crystal	symmetry	system	method	remark	result	measured
Mg₂GeSiN₄	P2₁	-	optB88-vdW	-	computed band gap Eg 3.76 eV	-
CoAg3	Pmmm	-	DFT (PBE)	-	electronic DOS in a window of about ±0.2 eV centered on the Fermi energy 0.963 states/eV per atom; spin polarisation near the Fermi level -69.88 %; largest atomic spin magnetic moment 1.691 μB	-
moissanite-6H (silicon carbide)	-	initialized in form 2 of P63mc	DFT (PBEsol)	-	total energy with respect to the P63mc structure (form 1) 0.20 meV per atom	-
Mg₂C (dimagnesium carbide)	Fm3̄m	-	DFT (PBEsol)	-	lattice constant a 5.424 Å; D_calc 2.523 g/cm³; average nearest-neighbor distance 2.349 Å; minimum first-shell distance around C 2.349 Å; maximum first-shell bond length around carbon 2.349 Å	density 2.503 g/cm³ (cubic)
CrB-type CaSi	Cmcm	-	PET-OMat-S (machine-learned potential)	-	cell volume per atom 23.8 A^3/atom	volume 24.22 Å³/atom (diffraction)
H12CuSnN2O6	P-1	+3% biaxial strain in the (100) plane	HSE06 hybrid DFT	-	computed band gap Eg 4.05 eV	-
rock-salt mercury telluride	-	NaCl-type starting structure	MACE-MPA-0 (machine-learned potential)	-	isotropic shear modulus μ (Hill approximation) 13.94 GPa; Hill-averaged Young's modulus 37.90 GPa; second-order elastic constant C11 67.98 GPa; second-order elastic constant C12 33.54 GPa; second-order elastic constant C44 12.10 GPa; energy per atom referenced to the P3121 structure 0.00 meV per atom	HgTe (F-43m): shear modulus 14.7 GPa, Young's modulus 39.4 GPa (290 K, Hill average from single-crystal stiffnesses)
rock-salt aluminum nitride	-	-	HSE06+D3(BJ)	-	computed Eg (direct) 7.221 eV	AlN (F-43m): smallest direct gap 5.93 eV (film, spectroscopic ellipsometry)
Ni₄GeSi	Pmmn	[010] axis strained uniaxially by -0.8%	DFT (PBE)	-	cell volume per atom 11.4 A^3/atom	-
GaSe	I4/mcm	+2.4% uniaxial strain along [110], other dimensions held	DFT-LDA	-	E_strained − E_unstrained 2.130 meV per atom; σ (uniaxial, tension positive) 1.479 GPa	-
Re3Ir	I4/mmm	-2% biaxial strain in the (001) plane	DFT (PBEsol)	-	cell volume per atom 14.1 A^3/atom	-
CsMn₂P₂	I4/mmm	-2.25% (110) biaxial strain	DFT (PBE)	-	out-of-plane strain ε⊥ for the (110) orientation 0.724 %	-
Cd₄TeS₃	P4̄3m	uniaxial strain ∥ [111]: +2.4%, transverse dimensions constant	Stillinger-Weber (force field)	without LO-TO splitting	top zone-centre optical mode 359 cm^-1	-
Au2PdSn	Fm-3m	-	SevenNet-0 (machine-learned potential)	-	formation energy per atom -0.14 eV per atom	-
NiFe₂Co	P6̄m2	-	PET-OMat-S (machine-learned potential)	-	second-order elastic constant C44 38.94 GPa; ν (Hill average) 0.346; longitudinal sound speed in the polycrystalline material 4.735 km s⁻¹; S-wave velocity of the polycrystalline material 2.297 km s⁻¹; Debye temperature from elastic wave velocities 343.4 K	-
InGaAl₂Sb₄	Cm	[001] axis strained uniaxially by -1%	HSE06@PBE	-	computed Eg (direct) 1.080 eV	-